Simulation summary

| formula | space group | case | theory | remark | result | expt. |
|---|---|---|---|---|---|---|
| IrPd2Te6 | P-31m | neutral Pd vacancy, 27-atom cell, from the pure elements | vdW-DF-cx | doubtful: it includes the strain energy of another functional's geometry | formation energy 1.26 eV | - |
| La4 N2 O1 | - | slab cut parallel to the (11-20) plane, about 9 Å thick (on the ordered crystal's own axes), with Gd for the outermost La | HSE06 hybrid DFT | - | density of states within about 0.2 eV of the Fermi level 0.320 states/eV per atom; spin polarisation near the Fermi level 20.56 %; largest spin moment on one atom 7.003 μB | - |
| mullite-type Bi<sub>2</sub>Fe<sub>4</sub>O<sub>9</sub> | - | - | r2SCAN+rVV10 | not the ground state | largest spin moment on one atom 4.079 μB | ordered moment = 3.73 μB (single crystal, for Fe, 15 K, single-crystal neutron diffraction) |
| As2 Hf6 V1(10-10) | P-62m, #189 | 12.7 Å film | DFT (PBEsol) | - | calculated band gap 0.00 eV | - |
| ZrTi2In5 | I4/mmm | (100) surface, 8.5 Å film | DFT-LDA | doubtful: it includes the strain energy of another functional's geometry | surface energy 1.43 J/m² | - |
| As3 Sc10 Se3 | P-62m, #189 | neutral antisite As on the Sc sublattice (As<sub>Sc</sub>) (5-fold site), 32-atom cell | r2SCAN+SOC | - | density of states within about 0.4 eV of the Fermi level 0.709 states/eV per atom | - |
| Se2 W3 | I4/mmm, #139 | - | HSE06 hybrid DFT | - | calculated band gap 0.00 eV | - |
| Mo1 Ta3 W3 | R3m, #160 | - | HSE06 hybrid DFT | doubtful: it includes the strain energy of another functional's geometry | formation energy -0.07 eV per atom | - |
| Ir1 Y1 Zn1(100) | Cmcm, #63 | 8.3 Å film | HSE06 hybrid DFT | - | calculated band gap 0.00 eV | - |
| Mg2 Pd3 Zn4(010) | C2/m, #12 | 7.8 Å film | optB88-vdW | doubtful: it includes the strain energy of another functional's geometry | surface energy 1.44 J/m² | - |
| Ba1 Cu1 | R-3m, #166 | neutral vacancy on the Ba sublattice (V<sub>Ba</sub>), 28-atom cell | HSE12 | doubtful: the average over energy may be far from the value at the Fermi level itself, and can even change the other way | density of states within about 0.4 eV of the Fermi level 0.582 states/eV per atom | - |
| In1 Pt4 Sc3(10-10) | R-3m, #166 | 4.0 Å film | r2SCAN+SOC | doubtful: it includes the strain energy of another functional's geometry | surface energy 1.49 J/m² | - |